When Al3 Co1 (space group P4/mmm) is calculated with GGA-PBEsol, the volume is 14 Å³ per atom. We ran GGA-PBEsol on L12 TiPd3 (space group Pm-3m) and found that its volume is 14 Å³ per atom. As measured, it has a volume of 13.94 Å³/atom (diffraction). We ran CHGNet 0.3.0 (machine-learned potential) on Hf1 O6 Pb2 Zr1 (space group Pmm2) and found that its volume is 15 Å³ per atom. When Ag2 B1 K1 N2 (space group I4/mmm) is calculated with PET-OMat-S (machine-learned potential), the volume is 16 Å³ per atom. We ran PBE+D3(BJ) on Nb1 S3 Se1 Sn1 (space group P3m1) and found that its volume is 21 Å³ per atom. When Cd (space group R-3m) is calculated with GGA-PBEsol, the volume is 21 Å³ per atom. When Cd (P63/mmc) is measured, the volume is 21.59 Å³/atom (diffraction). We ran GGA-PBEsol on Ca3Hf3Cd2C2 (space group P-4m2) (+3% biaxial strain in the (001) plane) and found that its volume is 21 Å³ per atom. We ran GGA-PBEsol on A15 Nb3Sn and found that its volume is 18 Å³ per atom. Measurements on Nb3Sn (Pm-3n) find a volume of 18.42 Å³/atom (diffraction). When B2 KBr is calculated with r²SCAN, the volume is 31 Å³ per atom. When KBr (Fm-3m) is measured, the volume is 35.94 Å³/atom (diffraction). We ran GGA-PBEsol on Mg2 S1 Se1 (space group P3m1) and found that its volume is 24 Å³ per atom. We ran MACE-MPA-0+D3(BJ) (machine-learned potential) on Ga1 In2 Sb4 Sc1 (space group P3m1) and found that its volume is 33 Å³ per atom. We ran MEAM (force field) on CoPd (space group P-6m2) (-1.2% uniaxial strain along [11-20]) and found that its volume is 13 Å³ per atom. When WMo3S8 (space group Imm2) (+1% biaxial strain in the (010) plane) is calculated with GFN1-xTB (tight binding) (remark: doubtful: it relaxed to a cell whose proportions differ from the given one's by over 8%), the volume is 18 Å³ per atom. When alpha-Fe is calculated with GGA-PBEsol, the volume is 11 Å³ per atom. Experimentally, it has a volume of 11.78 Å³/atom (diffraction). We ran GGA-PBE on Mg1 O2 Zn1 (space group P3m1) and found that its volume is 12 Å³ per atom. When Be2 Mn1 (space group P6_3/mmc) (-0.8% biaxial strain in the (0001) plane) is calculated with PET-MAD-S 1.6 (machine-learned potential), the volume is 8 Å³ per atom. We ran rVV10 on Cu3Au-type La3In and found that its volume is 33 Å³ per atom. In experiments on La3In (Pm-3m), the volume is 32.88 Å³/atom (diffraction). When face-centered cubic Co (+1% uniaxial strain along [111]) is calculated with MEAM (force field), the volume is 11 Å³ per atom. In the lab, unstrained Co (Fm-3m) shows a volume of 11.13 Å³/atom (291 K, diffraction). When Ru1 Si1 V1 (space group F-43m) is calculated with PET-OMat-S (machine-learned potential), the volume is 16 Å³ per atom. When Si5C3Ge2 (space group P3m1) is calculated with GGA-PBEsol, the volume is 14 Å³ per atom. When Nb3 Sc1 (space group P2/m) (-2% uniaxial strain along [100]) is calculated with GGA-PBEsol, the volume is 18 Å³ per atom. When Hg8 S1 Te7 (space group Pmmm) is calculated with GGA-PBEsol, the volume is 26 Å³ per atom. When orthorhombic tridymite (SiO2) (space group C222_1) is calculated with WC, the volume is 14 Å³ per atom. Experimentally, SiO2 (C2221) has a volume of 15.08 Å³/atom (diffraction). We ran SevenNet-l3i5 (machine-learned potential) on calcite-type GaBO3 and found that its volume is 9 Å³ per atom. Experiment gives GaBO3 (R-3c) a volume of 8.53 Å³/atom (100 K, diffraction).